Calculated properties

crystal & space group & case & functional & volume [Å³/atom] & experiment \\
\hline
Hg4S5Sn & #166 & - & DFT (r2SCAN) & 22 & - \\
Pt4S6Se4Ta & #156 & - & r2SCAN+rVV10 & 20 & - \\
Ag2CaS4 & #88 & - & DFT (r2SCAN) & 21 & - \\
indium(II) selenide & #139 & +1% biaxial strain in the (001) plane & DFT (LDA) & 24 & - \\
L12 Ni3Sn & - & - & optB88-vdW & 13 & volume 13.03 Å³/atom (diffraction) \\
NiO3Sc & #62 & spins alternating (001) planes & DFT (r2SCAN) & 10 & - \\
Ti2Co & I4/mcm & - & DFT (r2SCAN) & 15 & Ti2Co (Fd-3m): volume 12.70 Å³/atom (diffraction) \\
Mo5Ni & #12 & - & DFT (r2SCAN) & 15 & - \\
CdCu7 & #225 & +1.5% uniaxial strain along [001] & DFT (r2SCAN) & 13 & - \\
N5TiZr5 & #12 & - & PET-OMAD-S (machine-learned potential) & 12 & - \\
Al2Ga4InN7 & #160 & - & DFT (r2SCAN) & 12 & - \\
L21-AlNi2Ti & - & - & DFT (r2SCAN) & 12 & - \\
copper monoxide & #160 & +0.8% biaxial strain in the (0001) plane & DFT (PBEsol) & 11 & unstrained CuO (C2/c): volume 10.13 Å³/atom (diffraction) \\
AsSSc4SeTe & #10 & - & DFT (r2SCAN) & 21 & - \\
Zr3SnN & Cmcm & - & DFT (r2SCAN) & 18 & - \\
PtRh4 & #87 & - & SevenNet-0 (machine-learned potential) & 15 & - \\
C8NbV7 & #156 & - & DFT (r2SCAN) & 10 & - \\
Nb6Pt7 & R-3m & - & PET-OMat-S (machine-learned potential) & 17 & - \\
WCrSi3C5 & P3m1 & - & DFT (r2SCAN) & 11 & - \\
AuCaLaSSe2 & #63 & at 4 GPa & DFT (PBEsol) & 22 & - \\
ordered Cs2Na0.5Li0.5BP2 & #8 & - & SevenNet-l3i5 (machine-learned potential) & 32 & - \\
Au7Co & #139 & - & DFT (PBEsol) & 16 & - \\
Cu6Ge & #166 & at 6 GPa & SevenNet-0 (machine-learned potential) & 12 & - \\
rhombohedral double perovskite La2MnNiO6 & - & - & MACE-MPA-0 (machine-learned potential) & 12 & - \\